Crystal	Space group	System	Theory	V/N [Å³/atom]	experiment
MgScAlTe4	No. 82	-	r2SCAN meta-GGA	34.9	-
Mn3TeO8	No. 3	-	DFT (PBEsol)	10.0	-
MgHg2Hf3Ti3Ag3	No. 35	uniaxial strain ∥ [010]: +0.5%	DFT (PBEsol)	18.6	-
SnMg4O5	No. 139	-	r2SCAN meta-GGA	11.2	-
AuSi4	No. 68	-	DFT (PBEsol)	15.9	-
TiSn2PtS8	No. 8	under 1 GPa	r2SCAN+rVV10	20.6	-
Y4Sb3S	No. 25	+1.5% equibiaxial strain in (100)	DFT (PBEsol)	28.0	-
W2Mo2CrC5	No. 6	Amm2 chemical order, 25% hetero-pairs	PET-OMat-S (machine-learned potential)	10.1	-
In7P2As4Sb	No. 160	under 6 GPa	PET-OMAD-S+D3(BJ) (machine-learned potential)	25.2	-
C6H5NO3	No. 11	under 1 GPa	PET-OMAD-S+D3(BJ) (machine-learned potential)	8.9	C6H5NO3 (P21/m) at ambient pressure: volume 9.91 Å³/atom (125 K, diffraction)
TiNi3Au2	No. 65	-	r2SCAN meta-GGA	13.5	-
SnMoGe2	No. 26	-	r2SCAN meta-GGA	20.5	-
CrRu2MgZn	Pmmn	+2.25% biaxial strain in the (100) plane	HSEsol	14.0	-
La2AgAs2O	No. 12	uniaxial strain ∥ [001]: +0.8%	DFT (PBEsol)	21.7	-
K4Au2PBi	No. 38	uniaxial strain ∥ [100]: -1%	HSE06 hybrid DFT	32.7	-
Mn3PtPdNi7	No. 47	under 3 GPa	PET-OMat-S (machine-learned potential)	12.0	-
BaCu4As2	No. 166	+0.8% equibiaxial strain in (0001)	DFT (PBEsol)	17.6	unstrained BaCu4As2 (R-3m): volume 18.09 Å³/atom (diffraction)
LaNiO3	R-3c	+3% biaxial strain in the (0001) plane	HSE06 hybrid DFT	11.4	unstrained LaNiO3 (R-3c): volume 11.25 Å³/atom (diffraction)
SbTe2	C2/m	-	r2SCAN meta-GGA	33.3	-
ordered Si0.125Ge0.875	No. 8	-	DFT (PBEsol)	22.5	-
Rb2MnFeC6N6	No. 225	uniaxial strain ∥ [111]: +1%	r2SCAN meta-GGA	15.6	-
AgZnIn2	No. 166	+1.2% equibiaxial strain in (0001)	r2SCAN meta-GGA	20.9	-
Zn2GeSiP4	No. 82	-	DFT (PBEsol)	19.3	-
Sc4Ga2O	No. 139	-	MACE-MPA-0 (machine-learned potential)	18.5	-